Simulation summary

Mn6InGaC2 (P4/mmm, tetragonal) (-3% equibiaxial strain in (001)) was studied in DFT (PBE), where its net magnetization equals 0.9 μB/atom.
Within HSE06@PBE, BN (F-43m) is found to have a computed E_gap of 5.9 eV. As measured, it has a band gap of 6.1 eV (zinc blende, indirect).
Within DFT (PBEsol), GeTa4C4Sn (P3m1, trigonal) ([11-20]–[1-100] shear strain: +3.38%) is found to have a density of states within about 0.2 eV of the Fermi energy of 0.319 states/eV per atom, a strain energy E_s of 0.569 meV per atom and a shear stress τ of 0.298 GPa.
Within PET-OMat-S (machine-learned potential), Be3MnAu3Hg (R3, rhombohedral) (+1.5% equibiaxial strain in (0001)) is found to have a strain energy E_s of 3.297 meV per atom and an average in-plane stress (tensile positive) of 2.340 GPa.
In5P3Bi2 (I-4m2) (on the lattice of In5P3Sb2) was studied in DFT (PBEsol), where its average nearest-neighbor distance equals 2.612 angstrom and its average of the 4 shortest interatomic distances from the Bi site equals 2.807 angstrom.
FeCoPdNi (Pmmm, orthorhombic) was studied in DFT (PBEsol), where its average volume per atom equals 12 Å^3/atom.
Within DFT (PBEsol), Si2CGe (P3m1) is found to have a density of states within about 0.4 eV of the Fermi energy of 0.230 states/eV per atom.
Within DFT (PBE), copper (Cu) is found to have a density of states at the Fermi energy of 0.308 states/eV per atom and a Fermi-surface average of v_F of 10.81 10⁵ m/s.
Within DFT (PBE), SnPbCd2Zn4Te8 (Pm) (+1.2% biaxial strain in the (010) plane) is found to have a strain energy E_s of 1.253 meV per atom and an average in-plane stress (tensile positive) of 0.534 GPa.
TaMoS3Se (P3m1) was studied in DFT (LDA), where its average volume per atom equals 18 Å^3/atom.
A sheet of Sn2SSe3 (on the lattice of Mo2SSe3) was studied in DFT (PBEsol) (remark: doubtful), where its electron work function equals 5.4 eV.
orthorhombic perovskite rubidium niobate (-4.5% equibiaxial strain in (001)) was studied in DFT (PBEsol), where its average volume per atom equals 13 Å^3/atom. In the lab, unstrained RbNbO3 (Amm2) shows a volume of 13.63 Å³/atom (300 K, diffraction).